First-principles data

Within HSE06, a (1 0 0) slab of Ir2Si (Pnma) (5.3 Å thick film) (remark: doubtful: it includes the strain energy of another functional's geometry) is found to have an E_surf of 2.63 J/m2.
A Co_W center in BaWO4 (barium tungstate) (C2/c) (substituted fraction x = 1/4) was studied in r2SCAN, where its ΔE_sub equals 8.80 eV.
A P_O center in a sheet of MoTlOCl4 (substituted fraction x = 1/4) was studied in LDA, where its calculated energy gap between occupied and unoccupied states equals 0.215 eV.
Mg4La4Bi3SbO2 (Amm2) was studied in r2SCAN, where its E_f equals -1.40 eV per atom.
Within r2SCAN+D3(BJ), a S_N center in Ga5NPAs3 (Imm2) (substituted fraction x = 1/5) is found to have a ΔE_sub of -2.09 eV.
Within HSE06, a thin (10-10)-oriented layer of Y3PtIn3Sn2 (with a thickness of about 13 Å, orientation given in the ordered crystal's own axes) is found to have a calculated bandgap energy of 0.00 eV.
Within LDA, a neutral V_Ni center in Ni2Si3 (P6_3/mmc) (calculated in a cell of 40 atoms) is found to have a N(E) within ~0.4 eV of E_F of 0.287 states/eV per atom.
Within PBEsol, Na2CdSTe (P3m1) is found to have a calculated bandgap energy of 1.33 eV.
Within HSE06, a (0 1 0) slab of Zr2NiS4 (Cm) (9.1 Å thick film) is found to have an E_vac − E_CBM of 4.26 eV.
A (100) film of SrCuO2 (about 9 Å thick) was studied in r2SCAN, where its N(E) within ~0.2 eV of E_F equals 0.262 states/eV per atom.
A (1 1 0) slab of Ca3Mg4La (P4/mmm) (5.5 Å thick film) was studied in PBEsol, where its calculated bandgap energy equals 0.00 eV.
Within HSE06, a Co_Ti center in titanium dioxide-II (Pbcn) (25% Co substitution) is found to have a calculated widest DOS gap near the Fermi level E_F of 1.673 eV, a calculated energy gap between occupied and unoccupied states of 1.673 eV, a total spin moment m_s of the cell of 1 μ_B and a maximum spin magnetic moment on a single atom of 0.959 μ_B. In experiments on TiO2 (Pbcn), the optical gap is 3.18 eV (nanostructure, roughly, taken as an indirect gap, at an unstated temperature, by EELS and diffuse reflectance, on a nanocrystalline powder).
Within r2SCAN, a (1 1 0) slab of Sc5SiS4 (I4/m) (11.6 Å thick film) is found to have a N(E) within ~0.2 eV of E_F of 0.503 states/eV per atom.
Cr4InAlC2 (P-6m2) was studied in PBEsol+DMFT, where its highest long-lived on-site d-electron moment in the paramagnetic (PM) phase equals 0.414 μ_B, its largest instantaneous d-electron local moment equals 1.971 μ_B and its ratio of the quasiparticle effective mass to the band mass equals 1.385.
Within MN12-L, Sc2Pt3Al (R-3m) is found to have a N(E) within ~0.4 eV of E_F of 0.528 states/eV per atom.
Within HSE06+D3, SbSeCl (C2/m) is found to have an average interlayer distance d of 6.287 Å.
La3Tl4Sn2 (C2/m) was studied in r2SCAN, where its N(E) within ~0.4 eV of E_F equals 0.322 states/eV per atom.
Within HISS, BaAgPdZn2 (F222) (remark: doubtful: a label or description may not fit the structure that was computed) is found to have an enthalpy of mixing ΔH_mix from the I4/mmm end members BaAg2Zn2 and BaPd2Zn2 of 22.14 meV per atom.
TiNbWAl9 (Cm) was studied in HSE06, where its N(E) within ~0.4 eV of E_F equals 0.137 states/eV per atom.
Within r2SCAN, an Au_Nb center (11-fold site) in Nb5Si3 (pentaniobium trisilicide) (I4/mcm) (10% Au substitution) is found to have an a-axis length of 6.610 Å, a unit cell dimension c of 11.86 Å, an average nearest-neighbor distance at the 11-coordinate dopant site of 2.910 Å and a per-atom volume change ΔV/V_0 of 0.526 %.
A (1 0 0) slab of CoPdNi2 (I-4m2) (7.1 Å thick film) was studied in HISS (remark: doubtful: the cells may be in different spin or electronic states, so their differences needn't come from the stated change), where its N(E) within ~0.2 eV of E_F equals 0.240 states/eV per atom, its spin polarization near the Fermi level equals -20.55 % and its maximum spin magnetic moment on a single atom equals 1.998 μ_B.
CaCo4As2 (P4_2/mnm) was studied in MACE-MPA-0 (machine-learned potential), where its bulk modulus equals 138 GPa.
A neutral N_i center in MnRhAsO (P4/nmm) (32-atom supercell, elemental reference states) was studied in r2SCAN+rVV10 (remark: doubtful: it includes the strain energy of another functional's geometry), where its formation energy E_f equals 2.57 eV.
Within r2SCAN+rVV10, a (1 0 0) slab of CoSn4 (P4/nbm) (6.2 Å thick film) is found to have an E_vac − E_F of 4.51 eV.
Within r2SCAN, W2Mo2Co (Cm) is found to have an E_f of 0.17 eV per atom.
Ni5Cu4 (I4/mmm) was studied in MACE-MPA-0 (machine-learned potential), where its G_VRH equals 68.86 GPa, its Young's modulus (Voigt–Reuss–Hill average) equals 180.9 GPa, its c11 equals 281.0 GPa, its c12 equals 68.49 GPa, its c13 equals 138.7 GPa and its c33 equals 202.5 GPa.
Within r2SCAN+SOC, Bi substituting for Ta (site 4 of 4) in a sheet of Ta4WSe10 (1 in 8) (remark: doubtful: it includes the strain energy of another functional's geometry) is found to have a ΔE_sub of 3.70 eV.
A neutral V_Ir center in SrRu2IrGa4 (R-3m) (calculated in a cell of 32 atoms) was studied in r2SCAN, where its N(E) within ~0.4 eV of E_F equals 0.502 states/eV per atom.
Within HSE03, a (10-10) slab of Pd6Ge2As (P-62m) (11.9 Å thick film) is found to have a N(E) within ~0.2 eV of E_F of 0.230 states/eV per atom.
Cs2LiSb (Cmcm) was studied in r2SCAN (remark: doubtful), where its hole effective mass (harmonic mean over directions) equals 1.772 m_0.
The (010) surface of PdNiAu2Sn6 (P21/c) (9.6 Å film) was studied in r2SCAN+rVV10, where its E_vac − E_F equals 4.32 eV.
Ru7Ni3 (P-6m2) was studied in PBEsol, where its c13 equals 173.2 GPa, its c33 equals 517.5 GPa, its c44 equals 129.8 GPa, its maximum spin magnetic moment on a single atom equals 0.557 μ_B and its Poisson's ratio (Voigt–Reuss–Hill average) equals 0.281.